Formula & Symmetry & Case & Method & Result & lab value \\
\hline
Cu₂GaBSe₄ & I4̄ & - & Boltzmann equation in r²SCAN & κ_L anisotropy (max/min) at room temperature from the r²SCAN phonon BTE 1.10; lowest directional κ_L at room temperature (r2SCAN, phonon BTE) 5.19 W m⁻¹ K⁻¹; mean relative phonon linewidth at room temperature (r2SCAN) 1.9 %; directionally averaged lattice thermal conductivity κ_L at room temperature from the r2SCAN phonon BTE 5.36 W m⁻¹ K⁻¹ & - \\
rock-salt MgS & Fm-3m & - & r²SCAN+rVV10 & atomic volume 17 Å3/atom & volume = 17.61 Å³/atom (diffraction) \\
Sc₂BiO & P4/nmm & - & DFT-PBEsol & square-wire resistivity ρ (w = 8 nm, T = 300 K) 42.2 μΩ cm & - \\
BaMgTe₂ & Pnma & - & DFT-HSE06 & computed direct gap E_g^dir 2.34 eV & - \\
Si₂Se & Cmcm & - & DFT-r2SCAN & ρ_calc 3.17 g/cm^3; decomposition energy (negative if stable) 58 meV/atom; cohesive energy 4.16 eV atom⁻¹ & - \\
defect chalcopyrite HgGa₂Te₄ & - & - & r²SCAN+rVV10 & κ_lat along the a axis at room temperature from the phonon Boltzmann equation in r2SCAN 1.94 W m⁻¹ K⁻¹; κ_lat,b (300 K, BTE, r2SCAN) 1.94 W m⁻¹ K⁻¹; κ_ph ∥ c (300 K, BTE, r2SCAN) 1.88 W m⁻¹ K⁻¹; Λ_50 at room temperature (phonon BTE, r2SCAN) 77.4 nm; mean κ_lat at room temperature with no phonon–isotope scattering (r2SCAN phonon BTE) 1.93 W m⁻¹ K⁻¹; r2SCAN BTE 4ph share of heat-carrying phonon scattering at room temperature 14.2 % & - \\
BaYCuS₃ & Cmcm & - & an optimally tuned hybrid (PBE-based) & tuned percentage of short-range HF exchange 31.6 %; spread of the Wannier function used for tuning 2.42 Å² & - \\
ScTi₂O₅ & C2/c & wavelength: 633, thickness: 10 & DFT-PBEsol & reflectance contrast between polarisations at 633 nm 9 points; average 400–700 nm optical absorption per particle volume for a small spherical nanoparticle in water 3.3 μm² per μm³; average 700–1350 nm optical absorption per particle volume for a small spherical nanoparticle in water 14.9 μm² per μm³; mean interband contribution to Im ε between 800 and 2500 nm 7.8 & - \\